- AlGa5N6 [Cm]: SevenNet-l3i5 (machine-learned potential) Debye temperature ΘD from the average sound velocity 616.3 K
- ordered AlP0.5As0.25Sb0.25 [Amm2]: PET-OMat-S (machine-learned potential) Debye temperature ΘD from the average sound velocity 391.9 K
- CuSrO2 [P4/mmm], fixed CaCuO2 cell: DFT-PBE Debye temperature ΘD from the average sound velocity 555.0 K
- ordered Zn2Ge0.5Si0.5O4 [P3m1]: DFT-PBEsol Debye temperature ΘD from the average sound velocity 358.6 K
- TaVSi4 [C222]: PET-OMat-S (machine-learned potential) Debye temperature ΘD from the average sound velocity 593.7 K
- zinc silicon nitride [P3m1]: vdW-DF-cx Debye temperature ΘD from the average sound velocity 684.1 K
- In2BSbAs2 [Imm2]: DFT-PBEsol Debye temperature ΘD from the average sound velocity 283.8 K
- gallium arsenide [P63/mmc]: GFN1-xTB (tight binding) Debye temperature ΘD from the average sound velocity 200.8 K; vs measured: GaAs (zincblende, F-43m): Debye temperature 345 K (0 K, from elastic constants)
- NbHfC2 [P4/mmm]: DFT-PBEsol Debye temperature ΘD from the average sound velocity 652.1 K
- ordered AlP0.75As0.25 [Cm]: GFN1-xTB (tight binding) Debye temperature ΘD from the average sound velocity 438.1 K
- TiGeO4 [Cmmm], on the lattice of SnGeO4: DFT-PBEsol Debye temperature ΘD from the average sound velocity 708.2 K
- Li2KPS4 [I-42m]: DFT-PBE Debye temperature ΘD from the average sound velocity 334.7 K
- MoRe [Pm-3m]: PET-OMAD-S (machine-learned potential) Debye temperature ΘD from the average sound velocity 325.1 K; vs measured: Mo0.5Re0.5 (alloy, β (bcc), Im-3m): Debye temperature 320 K (calorimetric)
- ordered In0.2Ga0.6Al0.2Sb [R3m]: PET-OMAD-S+D3(BJ) (machine-learned potential) Debye temperature ΘD from the average sound velocity 227.4 K
- Hf2N2S [P63/mmc]: DFT-PBEsol Debye temperature ΘD from the average sound velocity 393.2 K
- B4PAsSb2 [P3m1]: DFT-PBEsol Debye temperature ΘD from the average sound velocity 586.7 K
- marcasite-type FeSe2 [Pnnm]: DFT-r2SCAN Debye temperature ΘD from the average sound velocity 485.5 K; vs measured: Debye temperature 366 K (calorimetric, near 0 K, from T^3 law)
- In2CN [R-3m], fixed Sc2CN cell: DFT-PBE Debye temperature ΘD from the average sound velocity 492.7 K
- GaY2N3 [P3m1]: DFT-PBEsol Debye temperature ΘD from the average sound velocity 346.1 K
- tetragonal lead titanate: DFT-PBEsol Debye temperature ΘD from the average sound velocity 343.7 K; vs measured: Debye temperature 337 K (polycrystal, calorimetric, specific heat)
- ordered InP0.8As0.2 [R3m]: GFN1-xTB (tight binding) Debye temperature ΘD from the average sound velocity 243.1 K
- lithium metatitanate [Immm]: DFT-PBEsol Debye temperature ΘD from the average sound velocity 841.3 K
- AlInO3 [R-3c]: DFT-PBEsol Debye temperature ΘD from the average sound velocity 538.5 K
- bismuth-I: DFT-PBE Debye temperature ΘD from the average sound velocity 107.7 K; vs measured: Debye temperature 120 K (approximate value)
- ordered CuIn0.5Ga0.5O2 [C2/m]: DFT-PBEsol Debye temperature ΘD from the average sound velocity 398.6 K
- ordered Ga0.25Al0.75Sb0.5As0.5 [Amm2]: MACE-MPA-0 (machine-learned potential) Debye temperature ΘD from the average sound velocity 287.1 K
- NbVN2 [P-3m1]: DFT (LDA) Debye temperature ΘD from the average sound velocity 837.1 K
- ordered Sn0.3125Si0.6875 [Pm]: PET-MAD-S 1.6 (machine-learned potential) Debye temperature ΘD from the average sound velocity 358.0 K
- ScSbO4 [I41/amd]: DFT-PBEsol Debye temperature ΘD from the average sound velocity 385.4 K
- ScN [P63/mmc]: SevenNet-l3i5 (machine-learned potential) Debye temperature ΘD from the average sound velocity 756.1 K; vs measured: ScN (Fm-3m): Debye temperature 721 K
- CuAu-ordered GaP0.5As0.5: PBE+rVV10L Debye temperature ΘD from the average sound velocity 370.4 K
- BaGeO3 [Amm2]: DFT-PBEsol Debye temperature ΘD from the average sound velocity 314.9 K